{"formula": "K₃SbSe₄", "sg": "R3c, No. 161", "xc": "HSE", "calculated least direct gap [eV]": 2.39}
{"formula": "K₂Li₂SnTe₄", "sg": "Fmm2, No. 42", "xc": "HSE", "calculated least direct gap [eV]": 1.93, "calculated band gap with spin-orbit coupling [eV]": 1.56}
{"formula": "stannite-type Ag₂ZnSnS₄", "xc": "HSE", "calculated least direct gap [eV]": 1.34}
{"formula": "InAlTe₃", "sg": "Cc, No. 9", "xc": "HSE", "calculated least direct gap [eV]": 1.84}
{"formula": "AgInW₂O₈", "sg": "P2/c, No. 13", "xc": "HSE", "calculated least direct gap [eV]": 3.52, "calculated band gap with spin-orbit coupling [eV]": 3.36, "measured": "AgInW2O8 (P2/c): band gap 3.12 eV (nanostructure, UV-vis diffuse reflectance)"}
{"formula": "Cu₂SnSeS₂", "sg": "Cc, No. 9", "xc": "HSE", "calculated least direct gap [eV]": 0.58, "calculated band gap with spin-orbit coupling [eV]": 0.58}
{"formula": "Ba₃Lu₄O₉", "sg": "R3, No. 146", "xc": "HSE", "calculated least direct gap [eV]": 5.00, "measured": "band gap 5.64 eV (powder, diffuse reflectance)"}
{"formula": "La₃AgGeSe₇", "sg": "P6₃, No. 173", "xc": "HSE", "calculated least direct gap [eV]": 2.35, "density [g/cm³]": 6.07, "energy above competing phases [meV/atom]": -39}
{"formula": "Sb₂TeI", "sg": "R3̄m, No. 166", "xc": "HSE", "calculated least direct gap [eV]": 0.50}
{"formula": "Ag₂HgSnSe₂S₂", "sg": "C2, No. 5", "xc": "HSE", "calculated least direct gap [eV]": 0.70, "density [g/cm³]": 5.92, "energy above competing phases [meV/atom]": 6}
{"formula": "Rb2ZnGeTe4", "sg": "C2/c", "xc": "HSE", "calculated least direct gap [eV]": 1.25, "calculated band gap with spin-orbit coupling [eV]": 1.14, "density [g/cm³]": 4.42, "energy above competing phases [meV/atom]": 5}
{"formula": "LiBiS2", "sg": "R-3m", "xc": "HSE", "calculated least direct gap [eV]": 1.99, "calculated band gap with spin-orbit coupling [eV]": 1.23}
{"formula": "Dy₂(CN₂)NCl", "sg": "Cmmm, No. 65", "xc": "HSE", "remark": "4f levels left out", "calculated least direct gap [eV]": 3.73}
{"formula": "NaGaO2", "sg": "Pna21", "xc": "HSE", "calculated least direct gap [eV]": 4.66}
{"formula": "Ag₂GaAlTe₄", "sg": "I4̄, No. 82", "xc": "HSE", "calculated least direct gap [eV]": 1.64, "calculated band gap with spin-orbit coupling [eV]": 1.43}
{"formula": "KMgP", "sg": "P4/nmm", "xc": "HSE06+D3", "calculated least direct gap [eV]": 2.96, "density [g/cm³]": 2.25, "energy above competing phases [meV/atom]": -193}
{"formula": "NaDyW₂O₈", "sg": "P2/c, No. 13", "xc": "HSE", "remark": "4f levels left out", "calculated least direct gap [eV]": 5.14, "calculated band gap with spin-orbit coupling [eV]": 5.01}
{"formula": "Ge₃As₂Te₆", "sg": "R3̄m, No. 166", "xc": "HSE", "calculated least direct gap [eV]": 0.53, "calculated band gap with spin-orbit coupling [eV]": 0.27}
{"formula": "Ac(CN₂)Cl", "sg": "P2₁/m, No. 11", "xc": "HSE", "calculated least direct gap [eV]": 5.42, "calculated band gap with spin-orbit coupling [eV]": 5.04}
{"formula": "Sn₂WO₅", "sg": "P2₁/c, No. 14", "xc": "HSE", "calculated least direct gap [eV]": 2.90}
{"formula": "Cd₂ZnSe₂S", "sg": "Cmc2₁, No. 36", "xc": "HSE", "calculated least direct gap [eV]": 1.98}
{"formula": "K₂SnS₂", "sg": "P2₁/c, No. 14", "xc": "HSE", "calculated least direct gap [eV]": 1.90}
{"formula": "Sr₂BN₂I", "sg": "P2₁/m, No. 11", "xc": "HSE", "calculated least direct gap [eV]": 3.80, "calculated band gap with spin-orbit coupling [eV]": 3.65}
{"formula": "Sr₆ScAl(BO₃)₆", "sg": "R3̄, No. 148", "xc": "HSE", "calculated least direct gap [eV]": 6.92}
{"formula": "TlI₇", "sg": "P1̄, No. 2", "xc": "HSE", "calculated least direct gap [eV]": 1.97}
{"formula": "BaWO₄", "sg": "P2₁/c, No. 14", "xc": "HSE", "calculated least direct gap [eV]": 5.26}
{"formula": "CaGa₂Se₄", "sg": "P3̄m1, No. 164", "xc": "HSE", "calculated least direct gap [eV]": 0.82}
{"formula": "CuHg₂InSe₄", "sg": "Cm, No. 8", "xc": "HSE", "calculated least direct gap [eV]": 0.21, "calculated band gap with spin-orbit coupling [eV]": 0.16}
{"formula": "Rb₂TeCl₄", "sg": "I4/mmm, No. 139", "xc": "HSE", "calculated least direct gap [eV]": 3.19}
{"formula": "Sb₂F₇", "sg": "P2₁/m, No. 11", "xc": "HSE", "calculated least direct gap [eV]": 5.40, "calculated band gap with spin-orbit coupling [eV]": 5.35}
{"formula": "CsGaSe₃", "sg": "P2₁/c, No. 14", "xc": "HSE", "calculated least direct gap [eV]": 2.80, "calculated band gap with spin-orbit coupling [eV]": 2.72, "measured": "band gap 2.17 eV (monoclinic, one-dimensional chains with diselenide units, powder, UV/vis diffuse reflectance)"}
{"formula": "CaGaGeH", "sg": "P3m1, No. 156", "xc": "HSE", "calculated least direct gap [eV]": 1.78, "calculated band gap with spin-orbit coupling [eV]": 0.89}